Compound  Space group  Theory  Mean atomic volume [A^3/atom]  experiment
orthorhombic Cu3AsS4  -  r²SCAN  18.1  volume 18.37 Å³/atom (diffraction)
post-spinel V2CaO4  -  r2SCAN+rVV10  10.4  volume 10.54 Å³/atom (diffraction)
SrNi4Sn2  I4/mcm  r²SCAN  16.9  -
Mg4Pd3Cu intermetallic  #166  r²SCAN  15.6  -
BaI2  Fm-3m  r²SCAN  48.0  BaI2 (Pnma): volume 42.18 Å³/atom (diffraction)
RbNaCdO2 (rubidium sodium cadmium oxide)  #15  r²SCAN  18.0  -
SrPdIn3 intermetallic  #62  r²SCAN  25.0  -
Pb2WO5 (lead tungsten oxide)  #12  r2SCAN+U  17.6  -
Li3Ho5S8 (lithium holmium sulfide)  #139  r²SCAN  20.0  -
Ti8Nb  I4/mmm  r²SCAN  17.4  -
MgBe2N2 (magnesium beryllium nitride)  #164  r²SCAN  7.6  volume 7.70 Å³/atom (diffraction)
CaCu6As4 (calcium copper arsenide)  #139  r²SCAN  16.2  -